SevenNet-0 (machine-learned potential) predicts that purple plague (AuAl2) in Fm-3m has an isotropic shear modulus μ (Hill approximation) of 18.05 GPa, a Hill-averaged Young's modulus of 51.26 GPa, a single-crystal elastic constant C11 of 125.7 GPa, a single-crystal elastic constant C12 of 97.67 GPa, a single-crystal elastic constant C44 of 21.37 GPa and a Hill-averaged Poisson ratio of 0.420. SevenNet-0 (machine-learned potential) gives tetragonal Bi3ZnMn2Sr2 in I4mm an isotropic shear modulus μ (Hill approximation) of 15.26 GPa, a Hill-averaged Young's modulus of 39.88 GPa, a single-crystal elastic constant C11 of 57.35 GPa, a single-crystal elastic constant C12 of 28.60 GPa, a single-crystal elastic constant C13 of 22.61 GPa and a single-crystal elastic constant C33 of 49.54 GPa. PET-OMat-S (machine-learned potential) predicts that tetragonal Hf2SrSnO6 in P4/mmm (at 3 gigapascals) has an isotropic shear modulus μ (Hill approximation) of 94.27 GPa, a Hill-averaged Young's modulus of 240.2 GPa, a single-crystal elastic constant C11 of 356.1 GPa, a single-crystal elastic constant C12 of 89.27 GPa, a single-crystal elastic constant C13 of 86.01 GPa and a single-crystal elastic constant C33 of 360.6 GPa. PET-OMAD-S (machine-learned potential) predicts that orthorhombic Sc3LaN4 in Cmmm (at the lattice parameters of YSc3N4) has an isotropic shear modulus μ (Hill approximation) of 116.9 GPa, a Hill-averaged Young's modulus of 298.5 GPa, a Hill-averaged Poisson ratio of 0.276, a polycrystalline P-wave velocity of 8.125 km/s, a transverse sound velocity vt of the polycrystalline aggregate of 4.516 km/s and a Debye temperature from elastic constants of 655.1 K. DFT-PBEsol predicts that cubic K2SbNbO6 in Fm-3m has an isotropic shear modulus μ (Hill approximation) of 120.0 GPa, a Hill-averaged Young's modulus of 294.3 GPa, a single-crystal elastic constant C11 of 395.5 GPa, a single-crystal elastic constant C12 of 70.92 GPa, a single-crystal elastic constant C44 of 97.90 GPa and a Hill-averaged Poisson ratio of 0.226. MACE-MPA-0 (machine-learned potential) predicts that trigonal ordered Na0.5Li0.5Fe2O3 in P-3m1 has an isotropic shear modulus μ (Hill approximation) of 45.49 GPa, a Hill-averaged Young's modulus of 122.2 GPa, a single-crystal elastic constant C11 of 228.5 GPa, a single-crystal elastic constant C12 of 117.1 GPa, a single-crystal elastic constant C13 of 77.29 GPa and a single-crystal elastic constant C33 of 188.4 GPa. SevenNet-0 (machine-learned potential) predicts that LuAgF4 in R-3m has an isotropic shear modulus μ (Hill approximation) of 20.03 GPa, a Hill-averaged Young's modulus of 54.88 GPa, a single-crystal elastic constant C11 of 124.9 GPa, a single-crystal elastic constant C12 of 65.76 GPa, a single-crystal elastic constant C13 of 44.87 GPa and a single-crystal elastic constant C33 of 90.08 GPa. PET-OMat-S (machine-learned potential) predicts that trigonal CrWHfC3 in P3m1 has an isotropic shear modulus μ (Hill approximation) of 161.5 GPa, a Hill-averaged Young's modulus of 402.3 GPa, a single-crystal elastic constant C11 of 473.5 GPa, a single-crystal elastic constant C12 of 169.7 GPa, a single-crystal elastic constant C13 of 169.0 GPa and a single-crystal elastic constant C33 of 411.5 GPa. PET-OMat-S (machine-learned potential) predicts that orthorhombic FeCs2AsI in Ima2 (remark: doubtful: it relaxed to a cell whose proportions differ from the given one's by over 8%) has an isotropic shear modulus μ (Hill approximation) of 4.39 GPa and a Hill-averaged Young's modulus of 11.18 GPa. PET-OMat-S (machine-learned potential) gives trigonal Al2In4N3Sb3 in P3m1 an isotropic shear modulus μ (Hill approximation) of 11.56 GPa, a Hill-averaged Young's modulus of 32.38 GPa, a single-crystal elastic constant C11 of 62.58 GPa, a single-crystal elastic constant C12 of 39.08 GPa, a single-crystal elastic constant C13 of 57.92 GPa and a single-crystal elastic constant C33 of 101.9 GPa. PET-OMAD-S (machine-learned potential) gives cubic CsGeI3 in Pm-3m an isotropic shear modulus μ (Hill approximation) of 12.49 GPa, a Hill-averaged Young's modulus of 30.71 GPa, a single-crystal elastic constant C11 of 48.37 GPa, a single-crystal elastic constant C12 of 4.13 GPa and a single-crystal elastic constant C44 of 8.36 GPa. DFT-PBEsol predicts that trigonal AlGa2N3 in P3m1 has an isotropic shear modulus μ (Hill approximation) of 110.2 GPa, a Hill-averaged Young's modulus of 277.6 GPa, a single-crystal elastic constant C11 of 375.8 GPa, a single-crystal elastic constant C12 of 118.5 GPa and a single-crystal elastic constant C13 of 85.19 GPa. DFT-PBE gives orthorhombic Ge2N2O in Imm2 an isotropic shear modulus μ (Hill approximation) of 54.01 GPa, a Hill-averaged Young's modulus of 132.1 GPa and an energy relative to the Cmc21 phase of 24.68 meV per atom. SevenNet-l3i5 (machine-learned potential) gives L12 Ni3Ga an isotropic shear modulus μ (Hill approximation) of 67.57 GPa, a Hill-averaged Young's modulus of 181.0 GPa, a single-crystal elastic constant C11 of 241.0 GPa, a single-crystal elastic constant C12 of 160.9 GPa, a single-crystal elastic constant C44 of 95.93 GPa and a Hill-averaged Poisson ratio of 0.339. When it is measured, the C11 is 191.1 GPa (rectangular parallelepiped resonance), the C12 is 123.2 GPa (rectangular parallelepiped resonance) and the C44 is 107.5 GPa (rectangular parallelepiped resonance). MACE-MPA-0 (machine-learned potential) gives tetragonal NbHfCN in P4/mmm an isotropic shear modulus μ (Hill approximation) of 165.9 GPa, a Hill-averaged Young's modulus of 422.0 GPa, a single-crystal elastic constant C11 of 556.5 GPa, a single-crystal elastic constant C12 of 249.8 GPa, a single-crystal elastic constant C13 of 151.3 GPa and a single-crystal elastic constant C33 of 560.8 GPa. Stillinger-Weber (force field) predicts that Cd2ZnTe3 in I-4m2 has an isotropic shear modulus μ (Hill approximation) of 19.81 GPa, a Hill-averaged Young's modulus of 51.95 GPa, a single-crystal elastic constant C11 of 78.57 GPa, a single-crystal elastic constant C12 of 26.88 GPa, a single-crystal elastic constant C13 of 34.35 GPa and a single-crystal elastic constant C33 of 65.44 GPa.